Simulation summary

AlCu2Ba (R-3m) by DFT (r2SCAN) => resistivity at 300 K 17.4 μΩ cm
Mo3S5Te (P31m) by rVV10 => volume 20.5 Å³ per atom
AgCd2InS4 (I-42m), -3% biaxial strain in the (001) plane by DFT (r2SCAN) => lowest optical phonon at the zone centre (negative if imaginary) 38.98 cm⁻¹
La2O2Te (P-3m1) by DFT (PBEsol) => hole mass (harmonic mean over directions) 0.537 m_e, shear modulus (Hill average) 46.53 GPa, Young's modulus (Hill average) 118.9 GPa, elastic constant C11 138.9 GPa, elastic constant C12 61.50 GPa
Al2RbCsS4 (C2), -1% strain applied along the [010] axis by DFT (r2SCAN) => lattice constant a 7.504 Å, lattice constant b 11.99 Å, lattice constant c 5.770 Å, density 2.779 g/cm³, mean distance to the nearest neighbour 2.589 Å, shortest distance from Rb to its first shell of neighbours 3.598 Å
AgYS2 (C2) by DFT (PBEsol) => volume 21.2 Å³ per atom
NbTa2N3 (P-62c) by DFT (LDA) => volume 11.2 Å³ per atom
Cd4Se3O (P-43m) by vdW-DF-cx => bulk modulus 63 GPa
Al4Ba3O9 (R-3m) by DFT (PBEsol) (remark: doubtful) => hole mass (harmonic mean over directions) 1.165 m_e
Cs2TlVSe4 (I-42m) by hybrid DFT (HSE06) => lattice constant a 8.665 Å, lattice constant c 7.828 Å, density 4.729 g/cm³, mean distance to the nearest neighbour 2.706 Å, shortest distance from Se to its first shell of neighbours 2.272 Å, longest distance from Se to its first shell of neighbours 2.272 Å
Nb3Hg (Pm-3n) by rMS-RPBEl => volume 18.2 Å³ per atom
ScI3 (R-3), +3% biaxial strain parallel to (0001) by r²SCAN+D3(BJ) (remark: without LO-TO splitting) => top optical phonon 245 cm⁻¹
AuNCO (Cmcm) by hybrid DFT (HSE06) => calculated band gap 2.17 eV
Pd2Ta (Immm), +1.2% biaxial strain parallel to (001) by DFT (r2SCAN) => mean Fermi velocity 5.284 10⁵ m/s, energy relative to the unstrained cell 5.006 meV/atom, mean in-plane stress, positive in tension 4.315 GPa
TaTiN2 (P-62m) by DFT (PBEsol) => volume 10.1 Å³ per atom
LiCuTe (F-43m) by DFT (r2SCAN) => hole mass (harmonic mean over directions) 0.300 m_e
PRhF6 (R-3) by DFT (PBEsol) => lowest optical phonon at the zone centre (negative if imaginary) 89.03 cm⁻¹
NiFeMn2 (Pmm2), under 4 GPa pressure by DFT (r2SCAN) => lattice constant a 2.441 Å, lattice constant b 3.876 Å, lattice constant c 4.264 Å, density 9.236 g/cm³, mean distance to the nearest neighbour 2.390 Å
GaTi6Si (P-6m2) by DFT (r2SCAN) => density of states within about 0.2 eV of the Fermi level 0.628 states/eV per atom
AlInSc2N4 (Pm) by DFT (LDA) => mean electron mass 0.26 electron masses
Zn2Pt2LaSr (P-3m1) by hybrid DFT (HSE06) (remark: doubtful) => density of states within about 0.2 eV of the Fermi level 0.574 states/eV per atom
AlInPAs (R3m), +3% biaxial (0001) strain at constant perpendicular cell length by DFT (PBEsol) => energy relative to the unstrained cell 21.00 meV/atom, mean in-plane stress, positive in tension 4.450 GPa
Pb2Li2S3 (C2/m) by LC-ωPBE (remark: without LO-TO splitting) => top optical phonon 411 cm⁻¹
VGeAs (I4mm), on the lattice of NbGeAs by hybrid DFT (HSE06) (remark: doubtful: the run may have ended in a false, metastable or unconverged electronic or spin state) => density of states within about 0.2 eV of the Fermi level 0.260 states/eV per atom, mean Fermi velocity 3.011 10⁵ m/s
CuCo2MnN (P4/mmm) by DFT (r2SCAN) (remark: without LO-TO splitting) => top optical phonon 710 cm⁻¹
Hg2CdMg3Se2Te4 (P1) by DFT (r2SCAN) => mean electron mass 0.13 electron masses
Mg3NCl2I (Pm) by rVV10 => lowest optical phonon at the zone centre (negative if imaginary) 59.72 cm⁻¹
Zn2SeTe (I-42d) by Stillinger-Weber (force field) => bulk modulus 75 GPa
ZnNiY2Si2 (Pmm2), under 5 GPa pressure by hybrid DFT (HSE06) => volume 18.1 Å³ per atom
layered CoLiO2 (R-3m), +2.4% strain applied along the [1-100] axis by PBEsol+U => volume 7.9 Å³ per atom [experimental value: unstrained CoLiO2 (R-3m): volume = 8.04 Å³/atom (298 K, diffraction)]
AgAl4ScSe8 (R3m) by SCAN+rVV10 => mean electron mass 0.15 electron masses
Al5N2Sb3 (Imm2) by HISS => density of states within about 0.4 eV of the Fermi level 0.086 states/eV per atom